| formula | symmetry | theory | remark | result | expt. |
|---|---|---|---|---|---|
| NaB3O5 | #14 | rVV10 | - | unit-cell edge length a 8.889 Å; lattice parameter b 11.160 Å; lattice constant c 12.146 Å; interaxial angle β 89.94 degrees | - |
| Cs2AgInCl6 double perovskite | Fm-3m | DFT (r2SCAN) | - | volume 29.2 Å³/atom | volume = 28.68 Å³/atom (213 K, diffraction) |
| Mo2N | I41/amd | r2SCAN+D3 | - | unit-cell edge length a 4.241 Å; lattice constant c 7.887 Å | a = 4.204 Å (β, tetragonal) |
| wolframite-type NiWO4 | - | HSE06+D3 | D3 may have made this false | unit-cell edge length a 4.575 Å; lattice parameter b 5.635 Å; lattice constant c 4.875 Å; interaxial angle β 89.86 degrees | a = 4.599, c = 4.907 Å (monoclinic wolframite, diffraction, on the paper's own axes) |